First-principles data

MoIr3 [P63/mmc], point defect Ta_{Mo}, 1 in 6; TASK; average DOS within approximately ±0.4 eV of the Fermi level: 0.528 states/eV per atom
Ca2PtP (010) [Amm2], 8.6 Å film; HISS; calculated VBM–CBM gap: 0.0 eV
TiCo2NiSi2 [Pmn21]; DFT (LDA); average DOS within approximately ±0.4 eV of the Fermi level: 0.783 states/eV per atom
Mg3PtPd, thin film exposing the (001) face, about 9 Å thick ({110} on the underlying tetragonal axes), with Li for the outermost Mg; DFT-PBEsol; average DOS within approximately ±0.2 eV of the Fermi level: 0.359 states/eV per atom
Mg3Y3CuZn2 (10-10) [P-62m], 12.8 Å film; PET-OMat-S (machine-learned potential); surface formation energy: 1.1 J/m^2
Ru3PtNi3Ge4 [P3m1]; DFT-r2SCAN; average DOS within approximately ±0.4 eV of the Fermi level: 0.690 states/eV per atom
Ag8Cu (0001) [P-31m], 13.9 Å film; BEEF-vdW; electron work function: 4.6 eV
M-yttrium orthotantalate [C2/c], point defect Ru_{Ta}, 1 in 4; DFT (LDA) (remark: doubtful); calculated widest DOS gap near the Fermi level EF: 0.978 eV; vs measured: undoped YTaO4 (C2/c): optical gap = 5.0 eV (single crystal, absorption edge from Tauc plots of polarized transmittance)
Ba2AuCu (110) [Fm-3m], 8.2 Å film; DFT-r2SCAN (remark: doubtful); average DOS within approximately ±0.2 eV of the Fermi level: 1.004 states/eV per atom
Cr2Rh3Zn (101) [P4/mmm], 8.5 Å film; DFT-PBEsol; net magnetic moment μ: 0.9 Bohr magnetons per atom
Ti4Ni3PtGe4 [P-43m]; HISS; calculated VBM–CBM gap: 0.4 eV
KIBr6 [C2/m], Ba substituting for K, 1 in 4; DFT-PBEsol; substitution energy: -2.5 eV
Co3AuSn2 (10-10) [P-3m1], 7.5 Å film; DFT (LDA); electron work function: 4.6 eV
CoPt [R3m], (11-20) surface, 6.7 Å film; r2SCAN+rVV10; average DOS within approximately ±0.2 eV of the Fermi level: 0.873 states/eV per atom; spin polarization near EF: -42.26 %; maximum spin magnetic moment on a single atom: 2.245 μ_B
MnCoO4 [C2/m]; DFT-r2SCAN; maximum spin magnetic moment on a single atom: 2.678 μ_B
ZrI2, neutral I vacancy (site 2 of 2) in a sheet, 36-atom cell; vdW-DF2; net μ_spin per cell: 1 μ_B; maximum spin magnetic moment on a single atom: 0.112 μ_B
YbPtGe (010) [Pnma], 4.4 Å film; DFT-r2SCAN; electron work function: 3.4 eV
In2Ga2Te3S [Fmm2]; DFT-PBEsol; atomic volume: 27 Å³ per atom
LiNi2IO6 [R3], neutral I vacancy, 40-atom cell; LDA+U (remark: doubtful); maximum spin magnetic moment on a single atom: 1.763 μ_B
Cd2HgO3 [R-3m]; DFT (LDA); calculated VBM–CBM gap: 0.0 eV
Mg2Cd4S3Se3 [P2/m], neutral point defect Vac_{Cd} (site 2 of 3), 24-atom cell; mBEEF (remark: doubtful); net μ_spin per cell: 0.442 μ_B; maximum spin magnetic moment on a single atom: 0.044 μ_B
TaW2Mo2 (0001) [R-3m], 13.7 Å film; vdW-DF-cx; electron work function: 3.7 eV
Co2AgCu (100) [I4/mmm], 8.9 Å film; DFT (LDA); net magnetic moment μ: 0.9 Bohr magnetons per atom
delafossite PdCoO2 [R-3m], point defect Si_{Co}, 1 in 7; DFT-r2SCAN; average DOS within approximately ±0.4 eV of the Fermi level: 0.314 states/eV per atom
TiAl3 (titanium trialuminide) [I4/mmm], point defect La_{Ti} (site 2 of 2), 12.5% La; r2SCAN+SOC; average DOS within approximately ±0.4 eV of the Fermi level: 0.367 states/eV per atom
Sc4C2F (11-20) [R-3m], 4.9 Å film; DFT-PBEsol; mean nearest-neighbour distance: 2.167 Å; film thickness (nucleus to nucleus): 3.318 Å; separation of the closest pair of atoms: 2.121 Å
La2Y2PtCu3 [Pmm2]; MACE-MPA-0 (machine-learned potential); Hill shear modulus: 19.54 GPa; VRH-averaged elastic modulus E: 52.77 GPa; largest normal-mode wavenumber at the simulation cell's Brillouin-zone center: 138.9 cm^-1; mixing energy relative to Y4PtCu3 and La4PtCu3 in the Pmm2 structure: 9.481 meV per atom; ν (Hill average): 0.350; aggregate compressional wave velocity VP: 3.391 km/s
Na5AsO4Te [P4/nmm]; mBJ; conduction-band effective mass: 0.51 m_e
Pd2CuAl [I4/mmm]; r2SCAN+D3(BJ)-ATM; E_form: -0.6 eV/atom
NiAs-type CoSb [P63/mmc], (11-20) surface, 3.8 Å film; r2SCAN+SOC; electron work function: 4.6 eV
ZrV2B2 [I4/mmm]; DFT-PBEsol (remark: without LO-TO splitting); highest optical phonon frequency at Γ: 740 cm^-1
CaCO3 (calcium carbonate) [P-1], (001)-oriented surface, 18.7 Å film; r2SCAN+rVV10; conduction band minimum below the vacuum level: 1.1 eV